Compound  Symmetry  Case  Method  Remark  Result  measured
NbMoN2  P3m1  at 8 GPa  GGA-PBEsol  -  unit cell dimension a 3.037 Å; unit cell dimension c 5.959 Å; volumetric mass density 7.566 g/cm^3; average nearest-neighbour interatomic distance 1.939 Å; shortest N nearest-neighbour distance 1.918 Å; largest N–ligand distance in the first coordination shell 2.052 Å  -
NbWMo2S8  Cm  under an applied pressure of 6 GPa  GFN1-xTB (tight binding)  -  atomic volume 15.7 Å3/atom  -
L12 ThRh3  -  -  DFT-LDA  without LO-TO splitting  ω_max(Γ) 184 cm⁻¹  -
baddeleyite-type TiO2  P21/c  +3% biaxial strain in the (100) plane  GGA-PBEsol  doubtful  unit cell dimension a 4.754 Å; largest Ti–ligand distance in the first coordination shell 2.435 Å; strain perpendicular to the (100) plane -0.952 %  -
RuZrCrN3  I4mm  with the lattice vectors of HfZrCrN3  GGA-PBE  doubtful  density of states within about 0.2 eV of the Fermi energy 0.530 states/eV per atom  -
TiSiP2I2  Pm  under an applied pressure of 1 GPa  DFT-LDA  -  density of states within about 0.2 eV of the Fermi energy 0.317 states/eV per atom  -
Na6ZnSn2  C2/m  +3.6% biaxial strain in the (010) plane  PET-OMat-S (machine-learned potential)  -  atomic volume 30.7 Å3/atom  unstrained Na6ZnSn2 (C2/m): volume = 28.26 Å³/atom (293 K, diffraction)
TiSiO4  F-43m  -  rigid-ion Morse (force field)  -  atomic volume 20.0 Å3/atom  -
BaSrMn4O8  Immm  -  PBE+U  -  atomic volume 14.4 Å3/atom  -
TaReSe4  P-6m2  -  PBE+D3(BJ)  -  magnetization M 0.06 Bohr magnetons per atom  -
Al3SbAs2  Imm2  -  LAK  -  me* 0.35 mₑ  -
Ni2CuSn  Pm-3m  -  r²SCAN  doubtful: it includes the strain energy of another functional's geometry  formation enthalpy 0.02 eV/atom  -
zinc-blende indium arsenide  F-43m  uniaxial [111] strain of -1%  GGA-PBEsol  -  ΔE vs. the undeformed cell 0.765 meV atom⁻¹; uniaxial stress (+ tensile, − compressive) -0.824 GPa  -
Sr2ZrTiO6  I4/m  -  GGA-PBEsol  doubtful  reciprocal of the direction-averaged inverse hole effective mass 2.103 mₑ  -
CrMnB8  C2/m  uniaxial [100] strain of +1.2%  GGA-PBE  -  atomic volume 7.4 Å3/atom  -
PbAl2S4  Cccm  (001) biaxial strain, ε = +2%  GGA-PBEsol  -  atomic volume 23.1 Å3/atom  -
GaAl6Sb7  I-4m2  (001) biaxial strain, ε = +1%  GGA-PBEsol  -  reciprocal of the direction-averaged inverse hole effective mass 0.144 mₑ; ΔE vs. the undeformed cell 1.426 meV atom⁻¹; direction-averaged in-plane stress σip (positive for tension) 0.780 GPa  -
aluminum phosphide (AlP)  P-6m2  -  HSE03  -  theoretical band gap 0.00 eV  AlP (F-43m): band gap = 2.42 eV (298 K)
Ni4Si3Ge  Pm  -  MACE-MPA-0 (machine-learned potential)  -  Hill shear modulus 70.31 GPa; Young's modulus (Voigt–Reuss–Hill average) 183.5 GPa; Poisson's ratio from the Hill-averaged bulk and shear moduli 0.305; speed of sound (longitudinal, polycrystalline) 6.199 km/s; polycrystalline transverse sound velocity 3.284 km/s; elastic Debye temperature θD 471.2 K  -
HgCd3S3Se  P3m1  -  PET-OMat-S (machine-learned potential)  -  formation enthalpy -0.52 eV/atom  -
CoPtNi  Imm2  -1% biaxial strain in the (001) plane  GGA-PBEsol  -  density of states within about 0.2 eV of the Fermi energy 0.987 states/eV per atom; average Fermi velocity 3.130 10⁵ m/s; electron spin polarization in an energy window around EF -61.57 %; largest on-site spin moment 1.852 μB  -
ordered Hf0.5Zr0.5Cl3  P312  under an applied pressure of 3 GPa  DFT-LDA  -  atomic volume 20.6 Å3/atom  -
ordered HgSe0.5Te0.5  P-4m2  -4.5% uniaxial deformation along [001], cell otherwise fixed  GGA-PBE  -  lowest q = 0 optical phonon frequency ν_opt (minus sign if imaginary) 11.89 cm⁻¹  -
RuIrCo  Imm2  -  GGA-PBE  -  theoretical band gap 0.00 eV  -